First-principles data

copper selenate (CuSeO4) [P-1] by r2SCAN+U+rVV10 => modulus of rigidity (G) 31 GPa, Young modulus 77 GPa
Al1 B1 Mg1 O4 [I-4] by r²SCAN => volume 10.1 Å³/atom; vs experiment: Al1 B1 Mg1 O4 (Pnma): volume = 8.66 Å³/atom (diffraction)
As24 Co7 Mn1 [R-3] by r²SCAN => modulus of rigidity (G) 85 GPa, Young modulus 205 GPa
CaNi(CO3)2 [R-3] by r2SCAN+U+rVV10 (remark: the magnetic order is undecided) => maximum local magnetic moment 1.73 Bohr magnetons, saturation magnetisation μ_0M_s 0.22 T, energetic preference for ferromagnetism over the lowest-lying alternative ordering 0.0 meV per magnetic atom
Ba1 Ru1 Si1 [P4/nmm] by r²SCAN => calculated bandgap 0.00 eV
Al1 Hg2 Mg8 Mo1 Te12 [P1] by r2SCAN+rVV10 => volume 33.3 Å³/atom
BeAl2ThN4 [I-42m] by r²SCAN => ρ_calc 6.16 g/cm^3, ΔE vs. competing phases 366 meV atom⁻¹, cohesive energy (E_coh) 5.75 eV per atom
Al13 Cu2 Ge2 Ni12 (0001) surface [P-3m1], slab: large by r²SCAN => r²SCAN ΔE_ads(O) 1.06 eV, OH adsorption energy using the regularized-restored SCAN (r²SCAN) functional 0.52 eV, r2SCAN adsorption energy of O relative to that of OH 0.54 eV
titanium diantimonide (TiSb2) [Pnma] by r2SCAN+rVV10 => B0 93 GPa; vs experiment: TiSb2 (CuAl2-type, I4/mcm): bulk modulus = 91 GPa (resonant ultrasound spectroscopy)
Bi1 C1 Y3 [Cmmm] by r²SCAN => B0 71 GPa
Cs2Sn2WN4 [R-3] by HSE => calculated bandgap 2.19 eV
lead selenate (PbSeO4) [I41/amd] by r2SCAN+rVV10 => volume 15.8 Å³/atom; vs experiment: PbSeO4 (Pnma): volume = 14.37 Å³/atom (diffraction)
LiBC [I41md] by r²SCAN => volume 6.8 Å³/atom
PbSe2O5 [P21/c] by r2SCAN+rVV10 => modulus of rigidity (G) 18 GPa, Young modulus 46 GPa
Ba5 Sb4 Te3 [P-3m1] by r2SCAN+rVV10 => formation energy from the elements -1.45 eV per atom
Cu1 Li2 S4 Si1 [Pmn21] by r²SCAN => B0 46 GPa